crystal & symmetry & case & theory & remark & result & expt. \\
\hline
Ga5P2As3 & Imm2 & (100) surface, 3.9 Å film & HSE06@PBE & - & computed bandgap energy 2.40 eV & bulk GaAs0.6P0.4 (alloy, F-43m): band gap 1.91 eV (300 K) \\
hexagonal WN(11-20) & P-6m2 & slab thickness = 10.0 Å & PBE & - & E$_{vac}$ − E$_{F}$ 4.46 eV & WN (phase not stated): work function 5 eV (capacitor top electrode material) \\
InGaSSe & P3m1 & sheet, 4 layers & PET-OMat-S+D3(BJ) (machine-learned potential) & - & cleavage energy E$_{cl}$ 0.29 J/m2 & - \\
L10 NiFe(101) & P4/mmm & slab thickness = 6.1 Å & PBEsol & - & N(E) within ~0.2 eV of E$_{F}$ 0.916 states/eV per atom; near-E$_{F}$ spin polarization -63.44 %; maximum site-projected spin moment 2.739 Bohr magnetons & - \\
Cr1 N3 Ti2(110) & I4/mmm & slab thickness = 4.2 Å & LDA & - & N(E) within ~0.2 eV of E$_{F}$ 0.430 states/eV per atom; near-E$_{F}$ spin polarization -1.78 %; maximum site-projected spin moment 2.457 Bohr magnetons & - \\
Cr1 Mn3 Te4 & P-3m1 & - & r2SCAN & not the ground state & magnetization M 2.04 μB per atom & - \\
Ga1 In1 N2 & R3m & - & PBEsol & - & a-axis lattice constant 3.350 Å; c 16.55 Å & - \\
Al1 Ga6 In4 N12 Sc1 & Cm & - & GFN1-xTB (tight binding) & - & polycrystalline shear wave velocity 2.604 km/s; Debye temperature derived from elastic moduli 361.8 K & - \\
Pt2GeSi & - & (010) film, about 12 Å thick (on the ordered crystal's own axes) & PBEsol & - & E$_{vac}$ − E$_{F}$ 4.72 eV & - \\
Ca4 Hf3 S12 Zr1 & Pm & - & PBEsol & - & hole effective mass (harmonic mean over directions) 0.626 m_e; E$_{mix}$ (ref. CaZrS$_{3}$ and CaHfS$_{3}$, both Pnma) 0.101 meV per atom & - \\
As1 In3 P1 Sb1 & P3m1 & - & PET-OMAD-S (machine-learned potential) & without LO-TO splitting & ω$_{max}$(Γ) 301 cm⁻¹ & - \\
MnP-type IrSi(001) & - & slab thickness = 6.3 Å & PBEsol & - & N(E) within ~0.2 eV of E$_{F}$ 0.435 states/eV per atom & - \\
B2 Sc1 & - & (11-20)-oriented slab, approximately 11 Å thick, with Zr on the outermost Sc sites & PBE & - & E$_{vac}$ − E$_{F}$ 3.78 eV & - \\
Nb1 Se2 & P6$_{3}$/mmc & 2D form, 1L & PBE+D3(BJ) & - & formation enthalpy -0.70 eV per atom & - \\
N1 Zr1 & P6$_{3}$/mmc & point defect O$_\text{i}^{0}$, Zr-rich environment, 36 atoms per supercell & LDA & doubtful: it includes the strain energy of another functional's geometry & defect formation enthalpy ΔH$_{f}$ -1.72 eV & - \\
Mg2ZnO3 & P-3m1 & Sb substituting for Zn, 1 in 6 & r2SCAN+D3(BJ)-ATM & doubtful: it includes the strain energy of another functional's geometry & substitutional energy 4.18 eV & - \\
δ-TiN(001) & - & slab thickness = 18.9 Å & r2SCAN & - & N(E) within ~0.2 eV of E$_{F}$ 0.395 states/eV per atom & - \\
As1 Ga1 In1 Sb1 & P3m1 & point defect V$_\text{As}^{0}$ (next to 1 Ga and 3 In), 32-atom supercell, referenced to the pure elements & PET-OMat-S (machine-learned potential) & - & defect formation enthalpy ΔH$_{f}$ 2.12 eV & - \\
O4 Ru1 Ti1(110) & I4$_{1}$md & slab thickness = 6.9 Å & r2SCAN & - & E$_{vac}$ − E$_{F}$ 6.53 eV & - \\
Al1 As3 Ga1 In1(010) & Imm2 & slab thickness = 6.2 Å & LDA & - & E$_{vac}$ − E$_{VBM}$ 5.08 eV & - \\
Hf2 N4 Nb1 Ta1 & P-6m2 & - & r2SCAN & - & a-axis lattice constant 3.032 Å; c 11.10 Å & - \\
Al5 In1 Se3 Te3 & - & 2D form & HSE06@PBE & doubtful & E$_{vac}$ − E$_{VBM}$ 5.73 eV & - \\
S1 Se3 Zn4(11-20) & R3m & slab thickness = 7.9 Å & r2SCAN & - & E$_{vac}$ − E$_{VBM}$ 6.05 eV & - \\
Nb1 Se4 W1 & P-6m2 & point defect Fe$_\text{W}$, substitution level 1/4 & MACE-MPA-0 (machine-learned potential) & doubtful: it includes the strain energy of another functional's geometry & substitutional energy 1.47 eV & - \\